Calculated properties

crystal	space group	case	measured	method	result
CaFe$_3$Ti$_4$O$_{12}$	Im-3	-	-	r2SCAN+U	density 4.69 g/cm³; E$_{compound}$ − E$_{competing}$ phases 29 meV per atom
BeSiP$_2$	I-42d	-	-	DFT (r2SCAN)	κ$_L$ along the highest-κ direction at 300 K (r2SCAN, BTE) 131.02 W/m·K; lattice thermal conductivity enhancement on isotopic purification at 300 K (r2SCAN) 1.8 %
BaNi$_2$Ge	P6$_3$/mmc	-	-	DFT (r2SCAN)	average volume per atom 20.5 Å3/atom
InF3	R-3c	-	volume 15.19 Å³/atom (diffraction)	DFT (r2SCAN)	average volume per atom 14.8 Å3/atom
Lu$_2$CrTh$_3$O$_{12}$	P-42m	-	-	Boltzmann equation in r2SCAN	r2SCAN BTE coherent share of κ$_{lat}$ at 300 K 18.88 %; average frequency-normalised phonon broadening at 300 K at the r2SCAN level 2.9 %; r2SCAN BTE lattice thermal conductivity at 300 K, averaged over x, y and z 5.47 W/m·K
SbS	P-3m1	-	-	rev-vdW-DF2	ΔE$_f$ -0.21 eV per atom
InSbSeS$_2$	P3m1	-	-	optB86b-vdW	magnetization M 0.00 μB per atom
Fe2Cr3O12	P21/c	-	-	DFT (r2SCAN)	rigidity modulus 30 GPa; E-modulus 66 GPa
Hf$_2$TlC	P6$_3$/mmc	-	-	phonons alone in PBEsol, at 300 K, with spin-orbit coupling	resistivity due to phonon scattering at 300 K, calculated with spin-orbit interaction 12.36 uOhm cm; electron λ$_{mfp}$ (300 K, with SOC) 18.2 nm
Ni$_2$GaAl$_2$	P-3m1	spin-orbit: if heavy	-	DFT (r2SCAN)	ρ(300 K) for 8 nm × 8 nm wire (r2SCAN, SOC-corrected where applicable) 16.8 uOhm cm
BaAl$_2$Ge$_2$	I4/mmm	(001) facet	-	DFT (r2SCAN)	E$_{vac}$ − E$_F$ 1.42 eV
La$_3$Ni$_3$Si$_7$	Amm2	(100) facet, NM calculation	-	DFT (r2SCAN)	surface energy 1.36 J/m2
CsTlCu2O2	Imm2	-	-	r2SCAN+U	K$_0$ 27 GPa
CaNiCo$_2$O$_6$	C2/m	-	-	DFT (r2SCAN)	density 4.71 g/cm³; E$_{compound}$ − E$_{competing}$ phases -23 meV per atom; cohesion energy 5.02 eV per atom
Zr$_3$TaNi$_2$	Fd-3m	-	-	DFT (r2SCAN)	ΔE$_f$ -0.22 eV per atom
Ta2O5	C2/c	temperature: 300	Ta2O5 (phase not stated): thermal conductivity 0.12 W/(m K) (cross-plane, 0.5-2.0 um sputtered film on silicon)	Boltzmann equation in the hybrid HSE06	average κ$_L$ at 300 K (HSE06, BTE) 9.15 W/m·K; κ$_L$ along the lowest-κ direction at 300 K (HSE06, BTE) 2.56 W/m·K; ratio of maximum to minimum directional lattice thermal conductivity at 300 K from the Boltzmann transport equation with HSE06 4.95; phonon ⟨Γ/ω⟩ at 300 K (HSE06, BTE) 2.54 %; proportion of lattice thermal conductivity due to interband phonon tunnelling at 300 K (Boltzmann transport, HSE06) 8.89 %